When BaFe2O4 (Cmc2_1) (element: Fe) is calculated with PBEsol+U+V (U and V by linear response), the highest PBEsol+U+V on-site magnetic moment is 3.58 Bohr magnetons.

We ran DFT-r2SCAN on Cu13Al3 (Amm2) and found that its ΔHf is -0.12 eV/atom.

When BiMoO4 (P21/c) is calculated with DFT-HSE06, the calculated electronic band gap is 1.47 eV.

We ran DFT-r2SCAN on Ag2SiO3 (Cmc2_1) and found that its ΔHf is -1.55 eV/atom.

We ran r²SCAN+rVV10 on Li2MgH4 (Pbam) and found that its net magnetic moment μ is 0.00 μ_B/atom.

When TaV2N3(201) (C2/m) is calculated with DFT-r2SCAN, the work function φ is 2.86 eV.

We ran G₀W₀@r²SCAN (with r²SCAN's spin-orbit coupling added) on ZnGaAsS (R3m) and found that its calculated spin-orbit-corrected G0W0 minimum direct gap is 2.05 eV and its calculated Eg,dir − Eg (G0W0+SOC) is 0.00 eV.

We ran r²SCAN+rVV10 on KTaSe3 (P63mc) and found that its net magnetic moment μ is 0.00 μ_B/atom.

When NaGe2N3 (Cmc2_1) is calculated with DFT-HSE06, the calculated electronic band gap is 4.04 eV.

We ran r²SCAN, with independent particles on MnPd7Ge2 (I4/mmm) and found that its film extinction coefficient at 193 nm is 1.52, its thin-film refractive index (n) at λ = 193 nm is 1.22 and its layer thickness d (OD = 3, λ = 193 nm) is 73 nm.

When Cu2MgSiSe3S (Cm) is calculated with r²SCAN+rVV10, the crystal density is 4.48 g/cc, the decomposition energy ΔEd (compound minus competing phases) is 25 meV/atom and the crystal binding energy relative to isolated atoms is 3.93 eV/atom.

We ran HSE06, on the structure from r²SCAN+U, of the electrons alone, at long wavelengths on KBaGdMo3O12 (Cc) and found that its index of refraction is 1.842 and its Δn is 0.041.

When Ti4SiC2(010) (Cmcm) is calculated with DFT-r2SCAN, the work function φ is 4.59 eV.

Experimentally, RbSb (P212121) has a formation enthalpy of -100 kJ/mol, or -0.5182 eV/atom (298.15 K, National Bureau of Standards selected value). We ran DFT-r2SCAN on RbSb (P2_12_12_1) and found that its ΔHf is -0.58 eV/atom.

We ran DFT-r2SCAN on Ca2PF (I4_1/amd) and found that its cell volume per atom is 21.1 Å³ per atom.

We ran DFT-HSE06 on CaAg2SnS4 (P-42m) and found that its calculated Eg (direct) is 1.85 eV.